Calculated properties

LaYSeP (#160); DFT-PBEsol; formation enthalpy: -1.87 eV/atom
Ca3SbIBr2 (#123); DFT-HSE06; atomic volume: 34.3 Å³/atom
Pb6STe5 (#164); MN15-L; theoretical lowest direct bandgap: 0.854 eV
HfS3 (hafnium trisulfide) (#11), -3% uniaxial strain along [010]; rev-vdW-DF2; strain energy per atom: 9.220 meV per atom; uniaxial stress (tension positive): -4.855 GPa
Pb3O4 (red lead) (#55), +4.5% uniaxial strain along [010], other dimensions held; DFT-PBEsol; lowest ω_opt(Γ) (< 0 if imaginary): 28.09 cm-1; average ε_∞: 6.672; n_∞ (orientational average): 2.583 [measured: unstrained Pb3O4 (P42/mbc): refractive index 2.42 (at 671 nm, mineralogical index in lithium light)]
Sc2HfPd (#123); DFT-HSE06 (remark: doubtful: it includes the strain energy of another functional's geometry); formation enthalpy: -0.46 eV/atom
RbCa2Cl5 (Immm); SCAN+rVV10 (remark: doubtful); hole effective mass m_h* harmonically averaged over directions: 2.427 m_e
GeTiO4 (#9), -2% biaxial strain in the (100) plane; HSE12; theoretical lowest direct bandgap: 6.935 eV